First-principles data

α-As2Te3 by r2SCAN+D3, Reuss's bound, as under hydrostatic pressure -> bulk elastic modulus 23 GPa [measured: bulk modulus = 24 GPa (powder, high-pressure X-ray diffraction)]
hcp Zn by PBE, Reuss's bound, as under hydrostatic pressure -> bulk elastic modulus 57 GPa [measured: bulk modulus = 69.4 GPa (hcp, polycrystal, 293 K)]
otavite (CCdO3) by r2SCANh -> bulk elastic modulus 109 GPa [measured: bulk modulus = 98 GPa (powder, 295 K, X-ray P-V data to 7.3 GPa)]
Ba (Im-3m) by DFT (r2SCAN) -> bulk elastic modulus 8 GPa [measured: bulk modulus = 9.3 GPa (quoted experiment)]
zincblende CdS by r2SCAN+D3 -> bulk elastic modulus 63 GPa [measured: CdS (hexagonal, P63mc): bulk modulus = 61.4 GPa (single crystal, 293 K, Reuss value from single-crystal elastic constants)]
neighborite (F3MgNa) by DFT-PBE -> bulk elastic modulus 67 GPa [measured: bulk modulus = 75.6 GPa (single crystal, Brillouin scattering)]
AlB2-type HfB2 (P6/mmm) by vdW-DF2 -> bulk elastic modulus 232 GPa [measured: bulk modulus = 282 GPa (powder, radial X-ray diffraction under pressure)]
wolframite-type MgO4W by DFT (r2SCAN) -> bulk elastic modulus 153 GPa [measured: bulk modulus = 160 GPa (wolframite, powder, high-pressure x-ray diffraction)]
AlN by RPBE -> bulk elastic modulus 186 GPa [measured: bulk modulus = 210 GPa (wurtzite, 300 K, adiabatic, derived from single-crystal stiffnesses)]
CoF2 (P42/mnm, #136) by vdW-DF2 -> bulk elastic modulus 100 GPa [measured: bulk modulus = 102 GPa]
LaO4P (P21/c, #14) by BLYP -> bulk elastic modulus 96 GPa [measured: bulk modulus = 117 GPa (polycrystal)]
δ-MoN (P63mc) by r2SCAN+D3 -> bulk elastic modulus 369 GPa [measured: bulk modulus = 345 GPa (powder, synchrotron X-ray diffraction in a diamond anvil cell)]
antiferroelectric CKN by MS2, Reuss's bound, as under hydrostatic pressure -> bulk elastic modulus 16 GPa [measured: CKN (cubic, Fm-3m): bulk modulus = 14.3 GPa (single crystal, 298 K, derived from single-crystal elastic constants)]
B2 BrCs, after r2SCAN+rVV10 structural relaxation by RPA -> bulk elastic modulus 18 GPa [measured: bulk modulus = 15.8 GPa (single crystal, 286 K, from single-crystal elastic constants)]
PbBi2S4 (Pnma) by rev-vdW-DF2 -> bulk elastic modulus 52 GPa [measured: bulk modulus = 51 GPa (galenobismutite, single crystal, third-order Birch-Murnaghan fit to 20.9 GPa, X-ray diffraction under pressure)]
α-Bi2Mg3 by SCAN -> bulk elastic modulus 41 GPa [measured: bulk modulus = 37 GPa (trigonal CaAl2Si2-type, 300 K, equation of state fit to powder XRD)]
BiMn2O5 (Pbam, #55) by LAK, Reuss's bound, as under hydrostatic pressure -> bulk elastic modulus 131 GPa [measured: bulk modulus = 138 GPa (synchrotron powder XRD in diamond anvil cell)]
antifluorite Mg2Pb by BEEF-vdW -> bulk elastic modulus 32 GPa [measured: bulk modulus = 38.6 GPa]
orthorhombic GaLaO3 (Pnma, #62) by BEEF-vdW, under hydrostatic pressure -> bulk elastic modulus 146 GPa [measured: bulk modulus = 165 GPa (second-order Birch-Murnaghan fit to published V-P data)]
akermanite Ca2MgO7Si2 by B3LYP -> bulk elastic modulus 90 GPa [measured: bulk modulus = 99 GPa (powder, synchrotron X-ray diffraction below about 1.7 GPa)]
marcasite-type FeSe2 (Pnnm, #58) by DFT (r2SCAN) -> bulk elastic modulus 125 GPa [measured: bulk modulus = 121.6 GPa (marcasite type (ferroselite), single crystal, 298 K, second-order Birch-Murnaghan fit to 46 GPa, X-ray diffraction under pressure)]
C4CdK2N4 (Fd-3m, #227) by HSEsol -> bulk elastic modulus 16 GPa
211 MAX phase AlCTa2 by optB86b-vdW -> bulk elastic modulus 200 GPa [measured: bulk modulus = 251 GPa (by compression in a diamond-anvil cell)]
hexagonal CrH (P63/mmc, #194) by r2SCAN0 -> bulk elastic modulus 91 GPa [measured: bulk modulus = 248 GPa (298 K, DAC XRD compression)]